cubic Eu₆Mg₂₃Si (Fm3̄m) by PBE+U -> maximum site-projected spin moment 6.760 μB
monoclinic Nb₂MnO₇ (Cm) by PBE+U -> maximum site-projected spin moment 3.290 μB
monoclinic Fe₂BiSbO₆ (Cm) by HSE06 -> maximum site-projected spin moment 4.181 μB
double perovskite MoMnBa₂O₆ by HSE06 -> maximum site-projected spin moment 4.530 μB; vs experiment: ordered moment 4.04 μB (cubic rock-salt-ordered double perovskite, powder, for Mn, neutron diffraction)
rhombohedral Al₂TiYO₆ (R3) by LAK -> maximum site-projected spin moment 0.814 μB
tetragonal Sn₄Ag₄LaGd (P4mm), ε_biax = -1% in the (110) plane by PBEsol -> maximum site-projected spin moment 6.750 μB, E(ε) − E(0) 1.914 meV per atom, mean in-plane stress σ∥ (positive = tensile) -1.209 GPa
tetragonal Ni₂ZnO₄ (I4₁/a) by PBE+U -> maximum site-projected spin moment 1.270 μB
Na2LaNdO4 (I-4m2) by PBEsol (remark: doubtful: the run may have ended in a false, metastable or unconverged electronic or spin state) -> maximum site-projected spin moment 2.819 μB
tetragonal Ga₃Ni₁₂Hf (P4/mmm), ε_biax = -1% in the (001) plane by PBE -> maximum site-projected spin moment 0.022 μB
lacunar spinel GaV₄S₈ (F4̄3m), uniaxial ε_[001] = +2.4%, ε⊥ = 0 by LDA -> maximum site-projected spin moment 1.248 μB; vs experiment: GaV4S8 (R3m): ordered moment 0.3 μB (for V, the larger of two sites' moments, at 1.5 K, by neutron diffraction, on a powder)
monoclinic FeInCo₃O₆ (Cm) by PBE+U -> maximum site-projected spin moment 4.200 μB
rhombohedral V₃MnCa₄O₁₃ (R3m) by r2SCAN -> maximum site-projected spin moment 3.270 μB
cubic TiAgCs₂F₆ (Fm3̄m), at the lattice parameters of Rb₂AgTiF₆ by HSE06 -> maximum site-projected spin moment 0.927 μB
LiNbO3-type TiNiO₃ by WC -> maximum site-projected spin moment 1.406 μB; vs experiment: TiNiO3 (R-3): ordered moment 2.3 μB (for Ni, neutron diffraction)
rhombohedral Ti₂NiMgO₆ (R3), ε_biax = +2% in the (0001) plane by r2SCAN -> maximum site-projected spin moment 1.621 μB
Bi₂MnS₄, 2D sheet by PBE+U -> maximum site-projected spin moment 4.623 μB
orthorhombic GaMnB₃O₇ (Cmme) by PBE+U -> maximum site-projected spin moment 4.690 μB
Bi2FeAlO6 (C2/m) by AM05 (remark: doubtful) -> maximum site-projected spin moment 2.274 μB
Fe2Zn2C (Cmcm) by PBE -> maximum site-projected spin moment 1.250 μB
CaMn2Sb2 (P-3m1) by BLYP -> maximum site-projected spin moment 4.022 μB; vs experiment: ordered moment 3.38 μB (for Mn, by neutron diffraction, on a powder, where another study found 2.8 μB)
tetragonal CuNdLaO₄ (I4mm) by PBEsol -> maximum site-projected spin moment 2.647 μB
Mn6ZrO8 (R-3m) by PBE+U -> maximum site-projected spin moment 4.590 μB
VMoSe3Te (P3m1) by PBE -> maximum site-projected spin moment 0.770 μB
CoCl2, sheet by r2SCAN -> maximum site-projected spin moment 2.608 μB
cubic Cu₁₅Fe₈Zr₆ (Fm3̄m) by PBE -> maximum site-projected spin moment 2.410 μB
orthorhombic Fe₂BaP₂I₂ (Immm), +1% strain applied along the [100] axis by PBEsol -> maximum site-projected spin moment 1.210 μB, E(ε) − E(0) 0.450 meV per atom, stress along the uniaxial loading direction (positive for tension) 0.490 GPa
tetragonal MnTiCa₂O₆ (P4/mmm) by r2SCAN (remark: not the ground state) -> maximum site-projected spin moment 2.731 μB
bracewellite (HCrO₂) by r2SCAN -> maximum site-projected spin moment 2.431 μB
NiMn2NbO8 (C2/c) by r2SCAN -> maximum site-projected spin moment 3.010 μB
cubic GaRu₃V₈Lu₃ (Pm3̄m) by PBE -> maximum site-projected spin moment 0.000 μB
monoclinic MnPS₃ (C2/m), +1.6% equibiaxial strain in (001), other strain components zero by rev-vdW-DF2 -> maximum site-projected spin moment 4.187 μB, E(ε) − E(0) 3.867 meV per atom, mean in-plane stress σ∥ (positive = tensile) 2.033 GPa; vs experiment: unstrained MnPS3 (C2/m): ordered moment 4.43 μB (for Mn, by neutron diffraction)
orthorhombic CoHgO₂ (Pna2₁) by r2SCAN -> maximum site-projected spin moment 2.620 μB